DFT results

Crystal & Space group & observed & Theory & V/N [Å^3/atom] \\
\hline
ThAgAsO & P4/nmm & - & DFT (r2SCAN) & 18.3 \\
HgTl & Pm-3m & volume 25.64 Å³/atom (diffraction) & PET-OMat-S (machine-learned potential) & 29.3 \\
CuSn$_2$ & Pnma & - & DFT (PBEsol) & 20.9 \\
PbSnO$_3$ (lead metastannate) & R3c & PbSnO3 (Fd-3m): volume 15.39 Å³/atom (diffraction) & MACE-MPA-0 (machine-learned potential) & 14.2 \\
Au$_3$CuGa$_2$ & Pmmn & - & PET-MAD-S 1.6 (machine-learned potential) & 16.3 \\
Zr8SeS3 & Imm2 & - & DFT (r2SCAN) & 20.8 \\
Hf3ZrCo4Zn2 & C2 & - & DFT (r2SCAN) & 15.3 \\
Ag4ZnCdAl2Te8 & C2 & - & DFT (PBEsol) & 30.1 \\